- BO₄P (space group P1): PBEsol volume 10.1 Å3/atom [experimental value: BO4P (P3121): volume = 9.48 Å³/atom (diffraction)]
- HfPtSi (space group F4̄3m): PBEsol (remark: without LO-TO splitting) highest Γ-point phonon frequency 262 cm^-1
- CNb₂S MAX phase: PBE (remark: doubtful: it includes the strain energy of another functional's geometry) formation energy -0.87 eV per atom
- HfZrO4 (space group P21), -2.4% biaxial strain in the (001) plane: PBEsol conduction-band effective mass 1.30 m_0